Calculated properties

With PBEsol+SOC, we obtain for the (11-20) facet of barium molybdenum fluoride (BaMoF6) [R-3m] (3.7 Å film) an IP of 4.8 eV.
With DFT (PBEsol), we obtain for a 2D form of ScSbSe3 an IP of 5.3 eV.
Calculations on intermetallic Ta2Co [I4/mcm] with r2SCAN+rVV10 yield a density of electronic states g(E) within roughly 0.4 eV on either side of the Fermi level of 0.860 states/eV per atom.
Calculations on Y substituting for La in Mg2LaAg [F-43m] (1 in 8) with r2SCAN+D3(BJ) yield a density of electronic states g(E) within roughly 0.4 eV on either side of the Fermi level of 0.568 states/eV per atom.
Calculations on KInSe [Cmcm] with WC (remark: doubtful: it includes the strain energy of another functional's geometry) yield a formation enthalpy of -0.8 eV per atom.
With HSEsol, we obtain for P substituting for C in NaCN4H3O [Pmma] (1 in 4) a calculated largest energy gap near the Fermi level of 1.915 eV, a calculated energy gap between occupied and unoccupied states of 1.915 eV, a total magnetization of the cell of 1 Bohr magnetons and a largest local magnetic moment (spin contribution) of 0.218 Bohr magnetons.
With PBEsol+DMFT, we obtain for potassium manganese antimonide (KMnSb) [P4/nmm] (remark: not the ground state) a largest lasting magnetic moment of any d shell in the paramagnetic regime of 3.833 Bohr magnetons and a largest instantaneous d-electron local moment of 3.928 Bohr magnetons.
Calculations on CsClF [I4/mmm] with r2SCAN+SOC yield a calculated minimum direct band gap of 3.708 eV.
Calculations on the (110) surface of B2 GdAl [Pm-3m] (5.1 Å film) with r2SCAN+SOC yield a density of electronic states g(E) within roughly 0.2 eV on either side of the Fermi level of 0.731 states/eV per atom, a largest local magnetic moment (spin contribution) of 7.008 Bohr magnetons and a highest atom-resolved orbital moment m_L in absolute value of 0.025 Bohr magnetons.
Calculations on a neutral Ru-site vacancy in intermetallic Ru2Pt2NiAl5 [P4/mmm] (40-atom cell, from the pure elements) with r2SCAN+SOC yield a defect formation enthalpy ΔH_f of 1.8 eV.
With SevenNet-l3i5 (machine-learned potential), we obtain for Ag incorporated on the Rh sublattice (next to 6 Sc and 2 Zr) in intermetallic Sc5ZrRh6 [C2/m] (1 in 18) a substitutional energy of 1.6 eV.
With r2SCAN+D3(BJ), we obtain for a neutral Ag-on-Zn antisite defect (site 2 of 4) in intermetallic AgZn7Ga4 [P-3m1] (48-atom cell) a density of electronic states g(E) within roughly 0.4 eV on either side of the Fermi level of 0.299 states/eV per atom.
With DFT-LDA, we obtain for Ga incorporated on the Pt sublattice in β-PtO2 (1 in 8) a calculated largest energy gap near the Fermi level of 0.407 eV and a calculated energy gap between occupied and unoccupied states of 0.000 eV. Experimentally, PtO2 (P-3m1) has a band gap of 1.3 eV (film, optical).
Calculations on the (100) surface of Pb3SnSe4 [I4/mmm] (9.1 Å film) with r2SCAN+rVV10 yield an E_surf of 0.4 J/m^2.
With HSE06 hybrid DFT, we obtain for the (11-20) surface of CoPdNi4 [P3m1] (6.3 Å film) (remark: doubtful: the run may have ended in a false, metastable or unconverged electronic or spin state) a density of electronic states g(E) within roughly 0.2 eV on either side of the Fermi level of 0.200 states/eV per atom, a spin polarization P close to the Fermi level of -5.58 % and a largest local magnetic moment (spin contribution) of 2.254 Bohr magnetons.
With optB86b-vdW+U, we obtain for Co incorporated on the Mg sublattice in wurtzite-derived Mg2PN3 (1 in 12) a total magnetization of the cell of 3 Bohr magnetons and a largest local magnetic moment (spin contribution) of 2.675 Bohr magnetons.